First-principles data

We ran r²SCAN on Tl$_{2}$WO$_{6}$ (#150) and found that its volume is 13.3 Å³ per atom.

We ran r2SCAN+rVV10 on CsTi$_{2}$Bi$_{2}$O (#123) and found that its volume is 25.9 Å³ per atom.

When YRh$_{2}$In (#225) is calculated with r²SCAN, the volume is 18.0 Å³ per atom.

When Co$_{3}$NiSi$_{8}$ (#221) is calculated with r²SCAN, the volume is 12.6 Å³ per atom.

In experiments on Ba2BiInS5 (Cmc21), the volume is 27.36 Å³/atom (293 K, diffraction). We ran r2SCAN+rVV10 on Ba$_{2}$BiInS$_{5}$ (#36) and found that its volume is 27.2 Å³ per atom.

When Ti$_{3}$C$_{2}$Bi (#194) is calculated with r2SCAN+rVV10, the volume is 13.8 Å³ per atom.

When SiC (51-layer polytype, R3m) is measured, the volume is 10.34 Å³/atom (diffraction). When silicon carbide (#187) is calculated with HSE, the volume is 10.4 Å³ per atom.

We ran r²SCAN on Nb$_{8}$Zn$_{4}$Ga$_{20}$H (#25) (without spin polarization) and found that its volume is 15.2 Å³ per atom.

When KNa$_{2}$LaPd$_{6}$B$_{2}$ (#160) is calculated with r²SCAN, the volume is 18.6 Å³ per atom.

Experimentally, NaGaSi2O6 (C2/c) has a volume of 10.43 Å³/atom (295 K, diffraction). When NaGaSi$_{2}$O$_{6}$ (#60) is calculated with r²SCAN, the volume is 10.4 Å³ per atom.

We ran HSE on Ga$_{2}$ZrSe$_{4}$ (#160) and found that its volume is 25.5 Å³ per atom.

When Cd5Al4S11 (C2) is calculated with r2SCAN+rVV10, the volume is 23.0 Å³ per atom.